With M06-SX, we obtain for Cd3ZnS3Se (P3m1) a calculated smallest direct gap of 1.860 eV.
Calculations on PdCs2S2 (Immm, orthorhombic) with r2SCAN yield a calculated smallest direct gap of 1.662 eV.
With GW (G0W0 from r2SCAN), we obtain for chalcopyrite ZnGeP2 (I-42d) a calculated smallest direct gap of 1.973 eV. In experiments on ZnGeP2 (I-42d), the smallest direct gap is 2.34 eV (300 K, reflectance spectra).
With HSE06, we obtain for Ru3As7P5 (P1, triclinic) (+3% [010] uniaxial strain) a calculated smallest direct gap of 1.795 eV.
With r2SCAN, we obtain for Sn4SSe2Te (R3m) (on the lattice of Pb4SSe2Te) a calculated smallest direct gap of 0.412 eV.
Calculations on In3Ga2Al2Sb7 (I-4m2) with HSE06 yield a calculated smallest direct gap of 0.795 eV.
With GW (G0W0 from HSE06), we obtain for CdSiO3 (R-3) a calculated smallest direct gap of 5.024 eV. Experimentally, CdSiO3 (P21/c) has a band gap of 5.1 eV (powder, 10 K, synchrotron UV-VUV luminescence excitation edge).
Calculations on chlorogermane (GeH3Cl) (Cmc21, orthorhombic) with GW (G0W0 from HSE06) yield a calculated smallest direct gap of 8.382 eV.
Calculations on PbO (Pnma) (-1% biaxial strain in the (100) plane) with HSE06 yield a calculated smallest direct gap of 2.785 eV. In the lab, unstrained PbO (P4/nmm) shows a smallest direct gap of 2.84 eV (300 K, optical absorption).
With LDA, we obtain for Al2ScN3 (P3m1, trigonal) (under 12 GPa) a calculated smallest direct gap of 3.013 eV.
Calculations on HgPb2Cl4 (C2/m) with vdW-DF3-opt2 yield a calculated smallest direct gap of 1.815 eV.
Calculations on Al2GaN3 (P-3m1, trigonal) with LDA yield a calculated smallest direct gap of 3.849 eV. As measured, Al2GaN3 (alloy, P63mc) has a band gap of 4.87 eV (film, optical transmittance and reflectance).
Calculations on chalcopyrite copper aluminum diselenide (+2% (100) biaxial strain, out-of-plane dimension fixed) with HSE06 yield a calculated smallest direct gap of 2.109 eV. In the lab, unstrained CuAlSe2 (I-42d) shows a band gap of 2.67 eV (direct).
With r2SCAN, we obtain for GaAl2PAs2 (P3m1) (-1.2% biaxial strain in the (0001) plane) a calculated smallest direct gap of 1.994 eV.
Calculations on LiCu3TiTe4 (P-43m) (+1.5% biaxial strain in the (111) plane) with HSE06 yield a calculated smallest direct gap of 2.094 eV, an energy relative to the unstrained cell of 2.047 meV/atom and a mean in-plane stress, positive in tension of 0.854 GPa.
Calculations on BiBaK (F-43m, cubic) (at the lattice parameters of KBaSb) with SCAN yield a calculated smallest direct gap of 1.453 eV.